Ge3Si [P-3m1], -0.8% uniaxial strain along [0001] by GFN1-xTB (tight binding) -> E(ε) − E(0) 0.555 meV/atom, σ (uniaxial, tension positive) -0.952 GPa
CsAu3Se2 [P-3m1], -1.5% biaxial strain in the (10-10) plane by DFT-r2SCAN -> lowest optical phonon frequency at Γ (imaginary shown as negative) 35.98 cm⁻¹
Hf4ZrCN4 [Imm2], -0.8% biaxial strain in the (001) plane by LAK -> density of states within about 0.2 eV of the Fermi energy 0.271 states/eV per atom
zincblende SiGe [F-43m] by DFT-r2SCAN -> arithmetic mean of the Voigt and Reuss shear moduli 63.85 GPa, Young's modulus E in the Hill approximation 152.9 GPa, elastic stiffness constant C11 148.8 GPa, elastic stiffness constant C12 52.02 GPa, elastic stiffness constant C44 76.89 GPa
TiRu3CN3 [P3m1], on the lattice of TiMo3CN3 by LAK -> computed Eg 0.00 eV
Pb3Sn2Se2Te3 [I4mm], +3% uniaxial strain along [110] by DFT-PBEsol (remark: doubtful: the gap is so narrow that the bands may be inverted) -> hole effective mass (harmonic mean over directions) 0.174 m_e
Co4InBi [P-6m2], at 6 GPa by DFT-PBEsol -> (V − V0)/V0 -4.045 %
ZrNb4N5 [I4/mmm] by PET-OMat-S (machine-learned potential) -> lowest optical phonon frequency at Γ (imaginary shown as negative) 11.47 cm⁻¹
HgCl [Pm-3m] by r2SCAN+rVV10 -> computed Eg 0.00 eV; vs measured: HgCl (I4/mmm): band gap = 3.5 eV
TiTa2NbC4 [P2/m], -0.8% uniaxial strain along [010] by DFT-PBE -> largest C–ligand distance in the first coordination shell 2.240 Å, ⟨ε⊥⟩ 0.175 %
Li3GeC2 [Imm2] by PET-MAD-S 1.6 (machine-learned potential) -> lowest optical phonon frequency at Γ (imaginary shown as negative) -110.4 cm⁻¹
TiCoSi [P-62m], +1% biaxial strain in the (0001) plane by DFT-PBE -> density of states within about 0.2 eV of the Fermi energy 0.827 states/eV per atom, E(ε) − E(0) 2.470 meV/atom, ⟨σ∥⟩ (tension positive) 2.702 GPa
Hf3TiC4 [Pmmm], -2% biaxial strain in the (001) plane by PET-OMAD-S (machine-learned potential) -> E(ε) − E(0) 14.73 meV/atom, ⟨σ∥⟩ (tension positive) -10.56 GPa
Cd3BN3 [P4/mmm], +2% uniaxial strain along [100], other dimensions held by DFT-PBEsol -> average nearest-neighbor distance 1.894 Å, distance from boron to the closest atom in its first coordination shell 1.359 Å, largest B–ligand distance in the first coordination shell 1.359 Å
Ca2ZrPbO6 [P4/mmm] by DFT-PBE -> enthalpy of formation -2.30 eV/atom
AlB3N3P [P3m1] by GFN1-xTB (tight binding) -> V/N 11.7 Å^3/atom
K2PtC2 [P-3m1], +4.5% biaxial strain in the (11-20) plane, other dimensions held by DFT-PBEsol (remark: without LO-TO splitting) -> highest phonon wavenumber at q = 0 (without LO–TO splitting) 1682 cm⁻¹; vs measured: unstrained K2PtC2 (P-3m1): highest zone-centre phonon = 1840 cm⁻¹ (powder, Raman)
IrCo2Ni [P4/mmm], at 8 GPa by DFT-PBE -> lowest optical phonon frequency at Γ (imaginary shown as negative) 126.6 cm⁻¹
Mg3Zn2O5 [R-3m], at 2 GPa by DFT-PBE -> hole effective mass (harmonic mean over directions) 1.193 m_e
AuCu3-type ScIn3 [Pm-3m] by SevenNet-l3i5 (machine-learned potential) (remark: without LO-TO splitting) -> highest phonon wavenumber at q = 0 (without LO–TO splitting) 133 cm⁻¹
Ga6N5P [P3m1] by GFN1-xTB (tight binding) -> V/N 14.7 Å^3/atom
Na4SSe [P4/mmm], +1% biaxial strain in the (001) plane by PET-MAD-S 1.6 (machine-learned potential) -> E(ε) − E(0) 0.840 meV/atom, ⟨σ∥⟩ (tension positive) 0.545 GPa
aluminum arsenide, -2% biaxial strain in the (001) plane by DFT-r2SCAN -> E(ε) − E(0) 7.262 meV/atom, ⟨σ∥⟩ (tension positive) -2.568 GPa
Ru7Rh [Amm2], +1.2% shear strain between [001] and [100] by CHGNet 0.3.0 (machine-learned potential) -> E(ε) − E(0) 0.429 meV/atom, shear stress τ 0.835 GPa
Sr2YSbO6 [Fm-3m] by GW (G0W0 from PBE) -> computed Eg 5.54 eV
GaB5N3P3 [P-6m2], at 0.5 GPa by GLLB-SC -> computed Eg 0.97 eV
BeZn2S2Se [Imm2] by GLLB-SC -> CBM effective mass 0.23 m_e
Ca3Zr3Sn2C2 [P-4m2] by SCAN -> computed Eg 0.00 eV
WNb3 [P4/mmm], -0.8% biaxial strain in the (100) plane by DFT-PBEsol -> lowest optical phonon frequency at Γ (imaginary shown as negative) 148.7 cm⁻¹
Ti3N2O3 [Cmc21] by DFT-PBEsol -> hole effective mass (harmonic mean over directions) 1.391 m_e
PbZnSSe [Pmm2] by optB86b-vdW (remark: doubtful: the gap is so narrow that the bands may be crossed or inverted) -> computed Eg 0.07 eV
K2NiSi2O6 [Fdd2] by PBE+U -> unit-cell edge length a 7.628 Å, b lattice parameter 24.02 Å, cell length c 7.302 Å